Simulation summary

Q: What does r²SCAN+rVV10 give for Mo$_{2}$RbBr$_{4}$Cl$_{3}$ (C2)?
A: The average volume per atom is 27.3 A^3/atom.

Task: estimate the HSE06 result for Cd$_{4}$CsAs$_{3}$ (R$\bar{3}$m).
Answer: average volume per atom 28.5 A^3/atom
Experimentally, Cd4CsAs3 (P4/mmm) has a volume of 27.29 Å³/atom (200 K, diffraction).

Q: What does r²SCAN+rVV10 give for VLiK$_{2}$S$_{4}$ (Fddd)?
A: The average volume per atom is 25.0 A^3/atom.

Task: estimate the r2SCAN result for NiCo(SeO3)2 (P21/c).
Answer: average volume per atom 11.1 A^3/atom

Q: What does PBE give for CuLuGe (P6$_{3}$mc)?
A: The average volume per atom is 18.1 A^3/atom.

Task: estimate the PBE result for HfRu$_{2}$Si (Fm$\bar{3}$m).
Answer: average volume per atom 14.8 A^3/atom

Task: estimate the r2SCAN result for FeAgF$_{5}$ (P$\bar{1}$).
Answer: average volume per atom 13.4 A^3/atom

Task: estimate the r2SCAN result for SrAcAsTe (R3m).
Answer: average volume per atom 35.6 A^3/atom

Task: estimate the PBE result for WCrMg$_{2}$O$_{6}$ (R3).
Answer: average volume per atom 10.7 A^3/atom

Q: What does r2SCAN give for Rh$_{3}$Nb$_{5}$O (P6$_{3}$/mcm)?
A: The average volume per atom is 15.1 A^3/atom.

Task: estimate the r2SCAN result for Pt$_{2}$ThSi (Cmcm).
Answer: average volume per atom 19.5 A^3/atom

Q: What does r2SCAN give for Tc$_{3}$Ge (Pm$\bar{3}$m) (spin-unpolarized)?
A: The average volume per atom is 14.2 A^3/atom.

Task: estimate the r2SCAN result for PtNiCo$_{4}$ (Amm2).
Answer: average volume per atom 11.5 A^3/atom

Q: What does r²SCAN+rVV10 give for monoclinic yttrium oxide hydroxide?
A: The average volume per atom is 10.9 A^3/atom.

Q: What does r2SCAN give for CoNiCa$_{2}$N$_{2}$ (Pmmm)?
A: The average volume per atom is 14.8 A^3/atom.

Q: What does r2SCAN give for ReFe$_{2}$ZnO$_{6}$ (R3)?
A: The average volume per atom is 10.5 A^3/atom.